First-principles data

monoclinic ordered HgS₀.₂₅Se₀.₇₅ (space group #8), cell parameters taken from Cd₄SSe₃ by GGA-PBEsol (remark: without LO-TO splitting) → highest-frequency Γ mode without LO–TO splitting 250 cm⁻¹
Hg5Se3Te2 (space group R3m) by MACE-MPA-0 (machine-learned potential) (remark: without LO-TO splitting) → highest-frequency Γ mode without LO–TO splitting 153 cm⁻¹
trigonal La₂CF₂ (space group #164) by PET-MAD-S 1.6 (machine-learned potential) (remark: without LO-TO splitting) → highest-frequency Γ mode without LO–TO splitting 440 cm⁻¹
Ca2PdZn2 (space group Immm) by HSE (remark: without LO-TO splitting) → highest-frequency Γ mode without LO–TO splitting 218 cm⁻¹
monoclinic GeSiCSn (space group #9), at 5 GPa by PET-OMAD-S (machine-learned potential) (remark: without LO-TO splitting) → highest-frequency Γ mode without LO–TO splitting 786 cm⁻¹
monoclinic gadolinium disilicate (Gd₂Si₂O₇) (space group #12), at 10 GPa by HSE (remark: without LO-TO splitting) → highest-frequency Γ mode without LO–TO splitting 1101 cm⁻¹
zinc-blende beryllium selenide (space group #216), (001) biaxial strain, ε = +0.5% by GGA-PBEsol (remark: without LO-TO splitting) → highest-frequency Γ mode without LO–TO splitting 505 cm⁻¹ [experiment: BeSe (F-43m): highest zone-centre phonon 501 cm⁻¹ (film, Raman scattering)]
orthorhombic Mg₂Zn₂STe₃ (space group #25) by GGA-PBEsol (remark: without LO-TO splitting) → highest-frequency Γ mode without LO–TO splitting 338 cm⁻¹
trigonal Ga₄PAsSb₂ (space group #156) by PET-OMat-S (machine-learned potential) (remark: without LO-TO splitting) → highest-frequency Γ mode without LO–TO splitting 326 cm⁻¹
orthorhombic Ca₂HfOS₃ (space group #71) by HSE (remark: without LO-TO splitting) → highest-frequency Γ mode without LO–TO splitting 524 cm⁻¹
monoclinic Cd₃AsClI₂ (space group #6), cell parameters taken from Cd₃SbClI₂ by MACE-MPA-0 (machine-learned potential) (remark: without LO-TO splitting) → highest-frequency Γ mode without LO–TO splitting 210 cm⁻¹
monoclinic Mg₃VO₄ (space group #13), (100) biaxial strain, ε = -3.6% by HSE (remark: without LO-TO splitting) → highest-frequency Γ mode without LO–TO splitting 637 cm⁻¹